Simulation summary

In the lab, CdGa2Se4 (I-4) shows a volume of 25.28 Å³/atom (diffraction). Calculations on cadmium gallium selenide [Pc, monoclinic] with r2SCAN+rVV10 yield a volume of 25.5 Å³/atom. Experimentally, AlBO3 (R-3c) has a volume of 7.91 Å³/atom (diffraction). Calculations on calcite-type aluminum orthoborate with r2SCAN+rVV10 yield a volume of 7.9 Å³/atom. Calculations on Sc₂Zr₅GeS₁₄ [P1̄, triclinic] with DFT (r2SCAN) yield a volume of 23.7 Å³/atom. With r2SCAN+rVV10, we obtain for Cu₄NiPt₄IrTe₁₁I₄ [C2/m, monoclinic] a volume of 26.2 Å³/atom. With DFT-PBEsol, we obtain for HfB₂O₅ [P2₁/c, monoclinic] a volume of 8.5 Å³/atom. Calculations on Ho₃CuSiSe₇ [P6₃, hexagonal] with DFT (r2SCAN) yield a volume of 22.9 Å³/atom. Calculations on Ta₄S [P4/nmm, tetragonal] with DFT (r2SCAN) yield a volume of 17.8 Å³/atom. With r2SCAN+rVV10, we obtain for NaNbSeS [P6₃mc, hexagonal] a volume of 18.9 Å³/atom. Calculations on Ba₆Ca₂HgSe₃O₁₈ [Immm, orthorhombic] with hybrid DFT (HSE06) yield a volume of 13.8 Å³/atom. With r2SCAN+rVV10, we obtain for LaBiSe [P4/nmm] a volume of 29.3 Å³/atom. With DFT (r2SCAN), we obtain for Ba4Mg2Cd2SbAs3F4 [Cmm2] a volume of 24.0 Å³/atom. Calculations on Ti4Pt2C3 [R-3m] with DFT (r2SCAN) yield a volume of 12.1 Å³/atom. With DFT (r2SCAN), we obtain for HeLi₄Mg₂Zr₄As₂P₆ [P1, triclinic] (non-spin-polarized) a volume of 22.3 Å³/atom. Calculations on Cd₂AlTaO₆ [R3̄, rhombohedral] with DFT (r2SCAN) yield a volume of 11.0 Å³/atom. Calculations on Sr₅PbB₂N₄ [I4/mmm, tetragonal] with r2SCAN+rVV10 yield a volume of 19.4 Å³/atom. With DFT (r2SCAN), we obtain for dysprosium oxysulfide [P6₃/mmc, hexagonal] a volume of 16.4 Å³/atom. With DFT (r2SCAN), we obtain for Hf₅Nb₁₃Sn₈C₁₂ [P2/m, monoclinic] a volume of 15.1 Å³/atom. Calculations on CsSc₄O₂N₃ [P6₃/mmc, hexagonal] with r2SCAN+rVV10 yield a volume of 13.1 Å³/atom. Calculations on BaPtSe₃ [Pnma, orthorhombic] with DFT (r2SCAN) yield a volume of 25.6 Å³/atom. With DFT (r2SCAN), we obtain for Ba₂Pt [Pnma, orthorhombic] a volume of 44.7 Å³/atom. With r2SCAN+rVV10, we obtain for CH₄S₆ [R3, rhombohedral] a volume of 18.0 Å³/atom. With r2SCAN+rVV10, we obtain for CuGa₄As₃Te₂ [I4̄m2, tetragonal] a volume of 24.2 Å³/atom. Calculations on Hf₄Zr₅N₁₀ [P6₃/mmc, hexagonal] with DFT (r2SCAN) yield a volume of 12.1 Å³/atom. Calculations on Lu₃Cu₂ZnN [Fd3̄m, cubic] with DFT (r2SCAN) yield a volume of 16.4 Å³/atom. With r2SCAN+rVV10, we obtain for Cs4HfTiAs4 [I222] a volume of 37.8 Å³/atom. Measurements on BaO2 (I4/mmm) find a volume of 16.52 Å³/atom (diffraction). Calculations on tetragonal barium peroxide with hybrid DFT (HSE06) yield a volume of 16.6 Å³/atom. Calculations on Sr6Mn2TiGe3O18 [Pmmm] with DFT (r2SCAN) yield a volume of 11.1 Å³/atom. Calculations on Sr₃P₂H₄ [R3̄m, rhombohedral] with r2SCAN+rVV10 yield a volume of 19.7 Å³/atom. Calculations on Zr₂O [I4₁/amd, tetragonal] with DFT (r2SCAN) yield a volume of 15.9 Å³/atom. Calculations on HgZn₁₅Ge₁₅Sb₃₂Po [P4̄, tetragonal] with HSEsol yield a volume of 28.5 Å³/atom. With DFT (r2SCAN), we obtain for Cs₂SnF₄ [Pnma, orthorhombic] a volume of 23.0 Å³/atom. When Fe3Ga (Pm-3m) is measured, the volume is 12.67 Å³/atom (diffraction). With DFT (r2SCAN), we obtain for L12 Fe₃Ga a volume of 12.1 Å³/atom.